Computed values

Task: estimate the r2SCANh result for the (010) surface of TlVO3 [Pbcm] (21.9 Å film).
Answer: computed band gap 3.68 eV

Task: estimate the r2SCAN+rVV10 result for a 2D slab of romarchite (SnO) (N = 4 layers).
Answer: computed band gap 0.33 eV
In experiments on SnO (P4/nmm), the optical gap is 4.2 eV (nanostructure, 1 layer, electron energy-loss onset).

Q: What does WC give for B1 PbTe?
A: The computed band gap is 0.81 eV.
Experimentally, it has a band gap of 0.31 eV (rock salt, 300 K).

Q: What does DFT-PBE give for MoTi [P2₁/m]?
A: The computed band gap is 0.00 eV.